Calculated properties

compound	space group	case	measured	method	remark	result
CeZnIn	P63/mmc	+0.75% biaxial strain in the (11-20) plane	-	DFT (PBEsol)	-	volume 22.7 Å³ per atom
monoclinic MnGeSe₄	No. 10	opposite spins on successive (001) layers	-	r2SCAN+rVV10	doubtful: it includes the strain energy of another functional's geometry	E − EFM (FM-initialized reference) 46.60 meV per Mn atom
hexagonal Bi₂Si₃O₉	No. 176	(101̄0)-plane biaxial strain: +1.5%, cell clamped out of plane	-	WC	-	calculated VBM–CBM gap 3.56 eV
Rh8Ga	I4/mmm	-	-	PET-OMat-S (machine-learned potential)	-	frequency of the lowest Γ-point optical mode (negative values denote imaginary frequencies) 123.5 cm⁻¹
β-MoSi2	P6222	+1.6% biaxial strain in the (10-10) plane, other dimensions held	-	BEEF-vdW	-	elastic strain energy 10.68 meV per atom; average of the two in-plane principal stresses (tension taken as positive) 7.893 GPa
Mg2Si	Pnma	+0.8% uniaxial strain along [001]	unstrained Mg2Si (Fm-3m): volume = 21.22 Å³/atom (diffraction)	PET-OMat-S (machine-learned potential)	-	volume 19.8 Å³ per atom
orthorhombic Pb₄Ge₃Sn	No. 38	at 1 GPa	-	DFT (r2SCAN)	-	volume 32.7 Å³ per atom
tetragonal yttrium disilicide	-	-	-	r2SCAN+D3(BJ)	-	DOS near EF (about ±0.2 eV) 0.399 states/eV per atom
monoclinic NaHTe	No. 11	-	-	DFT (PBEsol)	doubtful	hole effective mass (harmonic mean over directions) 0.593 mₑ
tetragonal RbCuMnTe₂	No. 119	-	-	PBEsol+DMFT	-	largest long-lived d-shell local moment in the paramagnetic state 4.747 μ_B; largest instantaneous d-shell moment m_inst 4.775 μ_B
orthorhombic Si₄CSn₃	No. 25	+2% (001) biaxial strain	-	hybrid DFT (HSE06)	-	DOS near EF (about ±0.2 eV) 0.042 states/eV per atom
orthorhombic RhNiAgIn₃	No. 38	-	-	SevenNet-0 (machine-learned potential)	-	volume 17.6 Å³ per atom
β-zirconium	-	-	-	DFT (r2SCAN)	doubtful	average nearest-neighbor distance ⟨dNN⟩ 3.102 angstrom
NpRu2Si2	I4/mmm	-	ordered moment = 1.5 μB (for Np)	WC	-	DOS near EF (about ±0.2 eV) 2.053 states/eV per atom; spin polarization near the Fermi level 73.89 %; largest atomic spin magnetic moment 3.303 μ_B
orthorhombic In₅N₂Sb₃	No. 44	at 3 GPa	-	DFT (PBEsol)	-	volume 22.0 Å³ per atom
MgZrAu	P4/nmm	-	-	PET-OMat-S (machine-learned potential)	without LO-TO splitting	top zone-centre optical mode 233 cm⁻¹